Computed values

Calculations on Co4Fe3Mn [Im-3m] with DFT-r2SCAN yield a bulk modulus B of 203 GPa.

Calculations on antiperovskite Ba3OSn with r2SCAN+rVV10 yield a bulk modulus B of 43 GPa.

With r2SCAN+rVV10, we obtain for C4OsSc3 [Immm] a bulk modulus B of 207 GPa.

Calculations on BaBr3Cl11W6 [P1] with DFT-r2SCAN yield a bulk modulus B of 7 GPa.

With DFT-r2SCAN, we obtain for O6Rb2TeW [R3m] a bulk modulus B of 44 GPa.

With DFT-r2SCAN, we obtain for wurtz-stannite Ag2CdGeS4 a bulk modulus B of 59 GPa.

Calculations on Ga2K3O12V3 [C2/c] with r2SCAN+U yield a bulk modulus B of 93 GPa.

Calculations on Y2InN [Cmcm] with DFT-r2SCAN yield a bulk modulus B of 92 GPa.

Calculations on MgCu2-type Ni2Pr with DFT-r2SCAN yield a bulk modulus B of 116 GPa.

Calculations on Ti3Nb2C3N2 [P-3m1] with DFT-r2SCAN yield a bulk modulus B of 290 GPa.

With DFT-r2SCAN, we obtain for Mg4PdAu3 [Im-3m] a bulk modulus B of 96 GPa.

In experiments on CHf (Fm-3m), the bulk modulus is 242 GPa (room-temperature experiment of Brown et al. 1966). Calculations on rock salt CHf with DFT-r2SCAN yield a bulk modulus B of 246 GPa.

With DFT-PBEsol, we obtain for Al5CuTi2 [P4/mmm] a bulk modulus B of 119 GPa.

Calculations on Hf3V [P63/mmc] with DFT-PBEsol yield a bulk modulus B of 116 GPa.

Calculations on BaLaO6ScZr [Pc] with DFT-r2SCAN yield a bulk modulus B of 159 GPa.

With r2SCAN+U, we obtain for SrMn2O3 [P-3m1] a bulk modulus B of 131 GPa.

With DFT-r2SCAN, we obtain for Ge4O7F [Imm2] a bulk modulus B of 197 GPa.

Measurements on LaGaO3 (Pnma) find a bulk modulus of 172 GPa (isothermal equation of state from diffraction to 2.2 GPa). With DFT-r2SCAN, we obtain for orthorhombic LaGaO3 [Pnma] a bulk modulus B of 180 GPa.

With r2SCAN+rVV10, we obtain for BClSe [P6_3mc] a bulk modulus B of 38 GPa.

Calculations on CuN3Si2 [Cmc2_1] with r2SCAN+rVV10 yield a bulk modulus B of 193 GPa.

With r2SCAN+rVV10, we obtain for CuAu-ordered In0.5Ga0.5P [P-4m2] a bulk modulus B of 79 GPa.

Calculations on RuSiV2 [F-43m] with DFT-r2SCAN yield a bulk modulus B of 224 GPa.

Calculations on O7Sm2V2 [Fd-3m] with r2SCAN+U yield a bulk modulus B of 208 GPa.

Calculations on Fe2SnS4 [P-42m] with DFT-r2SCAN yield a bulk modulus B of 46 GPa.